Computed values

## F<sub>3</sub>Tl (space group R-3c)
r2SCAN+rVV10 results
average volume per atom: 15.0 Å^3/atom
measured: F3Tl (Pnma): volume 12.25 Å³/atom (diffraction)

## NbP (space group I4<sub>1</sub>md)
DFT (r2SCAN) results
average volume per atom: 16.0 Å^3/atom

## B<sub>4</sub>Np (space group P4/mbm)
DFT (r2SCAN) results
ΔH<sub>f</sub>: -0.60 eV atom⁻¹

## GaLi<sub>2</sub> (space group Cmcm)
DFT (r2SCAN) results
bulk modulus K: 35 GPa